DFT results

r2SCAN run on Sr₃GaN₃ (space group No. 176) finished: cell volume per atom = 19.2 Å^3/atom [observed: volume = 19.25 Å³/atom (235 K, diffraction)]
r2SCAN run on CaPt3Ge (space group P4mm) finished: cell volume per atom = 18.5 Å^3/atom
r2SCAN run on NbCuGa (space group Amm2) finished: cell volume per atom = 14.4 Å^3/atom
r²SCAN+rVV10 run on chalcopyrite MgSnAs₂ finished: cell volume per atom = 27.3 Å^3/atom
HSE06 run on Ag₂CdSiTeSe₃ (space group No. 7) finished: cell volume per atom = 27.4 Å^3/atom
r2SCAN run on HfCoAl₂ (space group No. 63) finished: cell volume per atom = 15.2 Å^3/atom
r2SCAN run on Ti₃PbN (space group No. 63) finished: cell volume per atom = 15.5 Å^3/atom
r²SCAN+U run on Mo4O11 (space group Pmc21) finished: cell volume per atom = 15.5 Å^3/atom [observed: Mo4O11 (Pna21): volume = 15.03 Å³/atom (diffraction)]
r²SCAN+U+rVV10 run on CsMoBr₆ (space group No. 166) finished: cell volume per atom = 33.1 Å^3/atom
r²SCAN+rVV10 run on Li2TeO4 (space group P21/c) finished: cell volume per atom = 10.6 Å^3/atom [observed: Li2TeO4 (P4122): volume = 10.82 Å³/atom (diffraction)]
r²SCANh run on Mg4HgS5 (space group Cmc21) finished: cell volume per atom = 23.2 Å^3/atom
HSEsol run on MgHgCd2Se4 (space group I-42m) finished: cell volume per atom = 27.5 Å^3/atom
r2SCAN run on NiGaGe (space group No. 216) finished: cell volume per atom = 14.8 Å^3/atom
r2SCAN run on Ca₃YPd₄ (space group No. 6) finished: cell volume per atom = 23.0 Å^3/atom
r2SCAN run on NiIr₂ (space group No. 62) finished: cell volume per atom = 13.2 Å^3/atom
r2SCAN run on Fe₇Ga (space group No. 139) finished: cell volume per atom = 11.9 Å^3/atom
r2SCAN run on open-framework silicon (Si24) finished: cell volume per atom = 21.6 Å^3/atom [observed: Si (Fd-3m): volume = 20.02 Å³/atom (diffraction)]
r2SCAN run on Ho₆Mn₂₃ (space group No. 225) finished: cell volume per atom = 17.6 Å^3/atom [observed: volume = 16.20 Å³/atom (diffraction)]
r2SCAN run on Ag₂BeGeSe₄ (space group No. 82) finished: cell volume per atom = 23.0 Å^3/atom
r²SCAN+rVV10 run on hafnium(IV) nitride (space group No. 62) finished: cell volume per atom = 12.0 Å^3/atom [observed: Hf3N4 (I-43d): volume = 10.75 Å³/atom (diffraction)]
r2SCAN run on Y₂CoSi₂ (space group No. 12) finished: cell volume per atom = 18.9 Å^3/atom
r²SCAN+rVV10 run on Zr₅Sb₃As (space group No. 193) finished: cell volume per atom = 21.1 Å^3/atom
r2SCAN run on ordered ZrIn₀.₈Al₀.₂ (space group No. 123) finished: cell volume per atom = 21.4 Å^3/atom
r2SCAN run on GdCrB₄ (space group No. 55) finished: cell volume per atom = 10.0 Å^3/atom
r²SCAN+rVV10 run on ScPt2In2 (space group P-3m1) finished: cell volume per atom = 19.8 Å^3/atom
rev-vdW-DF2 run on CsPN₂ (space group No. 15) finished: cell volume per atom = 19.5 Å^3/atom
r²SCAN+rVV10 run on A15 Ti₃Au finished: cell volume per atom = 16.3 Å^3/atom [observed: volume = 16.54 Å³/atom (diffraction)]
HSE06 run on C₄N₆ (space group No. 64) finished: cell volume per atom = 18.2 Å^3/atom
r2SCAN run on CoAl₂Si₂ (space group No. 12) finished: cell volume per atom = 13.9 Å^3/atom
optB86b-vdW run on α-germanium monosulfide finished: cell volume per atom = 20.7 Å^3/atom [observed: volume = 20.48 Å³/atom (diffraction)]
r2SCAN run on Ba₃O (space group No. 67) finished: cell volume per atom = 55.5 Å^3/atom
r²SCAN+rVV10 run on SbSiTe₃ (space group No. 148) finished: cell volume per atom = 32.4 Å^3/atom